compound, symmetry, experimental value, theory, result
La2Pd5Ga, I4mm, -, r²SCAN, wavelength (dip in reflectance) 400 nm; reflectance (dip in reflectance) 40 %
Sr2Zn2O2TeS, P3m1, -, r²SCAN+SOC, valence spin splitting 0.00 meV; conduction spin splitting 0.00 meV
MnCoAs2, P-3m1, -, r²SCAN+SOC, magnetic anisotropy constant -0.94 MJ/m³; magnetic anisotropy energy -0.18 meV per magnetic atom; spin magnetisation 0.81 T
Na2CePmS4, P2/m, -, r²SCAN, electron density of states mass 0.74 m_e; effective density of conduction states at 300 K 1.6e+19 per cm³; distance to the next conduction band of its spin 0.00 eV; distance to the conduction bottom of the other spin 0.08 eV; hole mass 48 m_e; hole density of states mass 14 m_e
Cs2U3WO12, C2/m, -, r²SCAN+U, electron density of states mass 36 m_e; effective density of conduction states at 300 K 5.3e+21 per cm³; distance to the next conduction band of its spin 0.00 eV; hole density of states mass 36 m_e; effective density of valence states at 300 K 5.4e+21 per cm³; distance to the next valence band of its spin 0.00 eV
AuCr3O8, C2/m, -, r²SCAN+U shifted to the HSE06 gap, refractive index at long wavelengths 2.41; electronic permittivity 5.80; refractive index at 589 nm 2.82; birefringence at long wavelengths 0.389; birefringence at 589 nm 0.753; onset of direct absorption at 1 per μm 2.28 eV
K3TlNp2Se6, C2/m, -, r²SCAN+rVV10, electron mass (along b) 6.6 m_e; electron mass (at 19° from [101]) 42 m_e
SrGeBi, Cmcm, -, r²SCAN+rVV10, reflectance (450 nm) 46 %; reflectance (550 nm) 46 %; reflectance (633 nm) 54 %; reflectance (650 nm) 55 %
CsK2BO3, Pmmn, -, r²SCAN, nearest neighbours (B–O) 1.38 Å; nearest neighbours (K–O) 2.63 Å; nearest neighbours (Cs–O) 3.09 Å
AgCo2S4, Fd-3m, -, r²SCAN, volume 16.3 Å³/atom
Tl2PtI4, P4/mmm, -, r²SCAN+rVV10, volume 39.4 Å³/atom
BaLaZn2Si2, P-3m1, -, r²SCAN, shear modulus 45.4 GPa; Young's modulus 110 GPa; Poisson ratio 0.21; density 5.20 g/cm³; hydrostatic bulk modulus 61.9 GPa; universal anisotropy index 0.16
spinel mercury chromium sulfide, -, "electronic permittivity = 7 (normal cubic spinel, ceramic, 300 K, far-infrared reflectivity fit)", r²SCAN shifted to the HSE06 gap, refractive index at long wavelengths 2.95; electronic permittivity 8.68; refractive index at 589 nm 3.34; onset of direct absorption at 1 per μm 1.24 eV; computed onset above band gap 0.23 eV; onset of direct absorption at 10 per μm 2.47 eV
Tl3In3SnBr8, R-3m, -, r²SCAN+rVV10, field gradient Vzz (Sn) 0.038 ×10²¹ V/m²; field gradient's asymmetry (Sn) 0.00
In2S3, R-3, -, r²SCAN, electron density of states mass 0.14 m_e; effective density of conduction states at 300 K 1.4e+18 per cm³; distance to the next conduction band 2.14 eV; hole mass 1.0 m_e; hole density of states mass 4.8 m_e; effective density of valence states at 300 K 2.6e+20 per cm³
Hg2F5, P-1, -, r²SCAN, energy above hull 14 meV/atom; cohesive energy 2.16 eV/atom; density 8.43 g/cm³; formation energy with spin-orbit coupling -1.403 eV/atom